Simulation summary

Task: estimate the vdW-DF2 result for Th3P4-type La₃Se₄.
Answer: sound velocity, longitudinal 3.44 km s⁻¹, shear sound velocity 1.45 km s⁻¹ and Debye temperature (ΘD) 157 K
In the lab, it shows a Debye temperature of 195 K (calorimetric).

Task: estimate the rev-vdW-DF2 result for CsCdInTe₃ [C2/c].
Answer: formation energy -0.62 eV atom⁻¹

Q: What does HSEsol give for lithium fluoride?
A: The Debye temperature (ΘD) is 755 K.
As measured, LiF (Fm-3m) has a Debye temperature of 734 K (0 K).

Task: estimate the optB88-vdW result for Cs₂ZnSn₃Se₈ [P2₁2₁2₁].
Answer: length of lattice vector a 7.887 Å, lattice constant b 12.600 Å and c-axis length 18.580 Å
In experiments on it, a = 7.815, b = 12.653, c = 18.375 Å (293 K, diffraction, on the paper's own axes).

Q: What does PBE+D3 give for LaAl [Cmcm]?
A: The volume is 25.4 Å^3/atom.

Task: estimate the PBE+D3 result for strontium gallate [P2₁/c].
Answer: static k value 10.6
As measured, it has a static permittivity of 9.2 (ceramic, microwave frequency, sintered at 1275 C).

Task: estimate the HSE06+D3 result for Co3S4 [Fd-3m].
Answer: theoretical band gap 1.64 eV

Task: estimate the r2SCANh result for Sc₅Ge₃ [P6₃/mcm].
Answer: length of lattice vector a 7.927 Å and c-axis length 5.895 Å
Experimentally, it has a = 7.94, c = 5.88 Å (hexagonal).

Task: estimate the hybrid DFT (HSE06) result for zinc selenite [Pbca].
Answer: theoretical band gap 5.75 eV

Q: What does B3LYP give for CaMg₂Bi₂ [P3̄m1] (on the r2SCAN+rVV10 structure)?
A: The theoretical band gap is 1.60 eV.

Q: What does revTPSS give for diiridium trisulfide [Pbcn]?
A: The volume is 15.7 Å^3/atom.

Q: What does DFT (r2SCAN) give for alpha-niobium(IV) oxide [I4₁/a]?
A: The volume is 11.7 Å^3/atom.
When it is measured, the volume is 11.72 Å³/atom (diffraction).